DFT results

PW91 gives an ultrathin sheet of InI (indium monoiodide) a calculated bandgap energy of 2.13 eV.

Experimentally, Tl2As2SnS6 (P-3) has an optical gap of 1.68 eV (at an unstated temperature, by diffuse reflectance). GLLB-SC gives erniggliite (Tl$_2$As$_2$SnS$_6$) a calculated bandgap energy of 1.99 eV.

PBEsol predicts that rhombohedral elemental antimony ((0001) in-plane biaxial strain of +0.75%) has a strain-induced change in total energy of 1.006 meV atom⁻¹ and a mean in-plane stress σ$_∥$ (positive = tensile) of 0.720 GPa.

PBEsol predicts that an ultrathin sheet of ordered Bi$_2$S$_{1.5}$Te$_{1.5}$ (uniaxially strained in-plane by +2%, normal to a shortest lattice vector) (remark: doubtful) has an IP of 5.36 eV.